Calculated properties

GaB5P6 (P31m)
functional: PBEsol
calculated minimum direct energy gap: 0.900 eV

Co5Ag2Cu (P3m1), -1.5% biaxial strain in the (0001) plane
functional: PBEsol
total magnetic moment per atom: 0.99 μB/atom

rhombohedral perovskite potassium niobate, under uniaxial strain of +1% in the [112̄0] direction
functional: PBE
remark: doubtful
hole eff. mass (directional harmonic avg.): 1.644 m₀

Hf₆CN₅ (C2/m), under uniaxial strain of -1.6% in the [100] direction
functional: r2SCAN
average volume per atom: 11.5 Å^3/atom

tungsten trisulfide (P4/nmm)
functional: PBE+D3(BJ)
average volume per atom: 28.4 Å^3/atom

PbSi2N4 (P21/m)
functional: PET-OMAD-S (machine-learned potential)
remark: without LO-TO splitting
highest-frequency Γ mode without LO–TO splitting: 994 cm-1

Al₂Ga₆Te₃Se₃S₂ (Pm)
functional: HSE06@PBE
calculated band gap: 1.57 eV

PbSiCSn (P3m1)
functional: rev-vdW-DF2
electronic density of states near the Fermi level (within about 0.4 eV): 0.333 states/eV per atom

L10 AgAu (P4/mmm), +2% uniaxial strain along [100]
functional: PBE
electronic density of states near the Fermi level (within about 0.2 eV): 0.285 states/eV per atom
mean magnitude of the group velocity on the Fermi surface: 12.44 10⁵ m/s
strain energy: 0.765 meV atom⁻¹
applied uniaxial stress (σ > 0 for tension): 0.575 GPa

gamma-TiCu, (001)-plane biaxial strain: +0.75%
functional: PET-OMAD-S (machine-learned potential)
average volume per atom: 13.9 Å^3/atom
experimental value: unstrained TiCu (P4/nmm): volume 14.22 Å³/atom (diffraction)

27R-silicon carbide, under uniaxial strain of +4.5% in the [0001] direction
functional: PBEsol
average volume per atom: 10.7 Å^3/atom
experimental value: unstrained SiC (27-layer polytype, R3m): volume 10.34 Å³/atom (diffraction)

PbCdI₄ (R3̄m)
functional: PBE+rVV10L
heat of formation: -0.84 eV atom⁻¹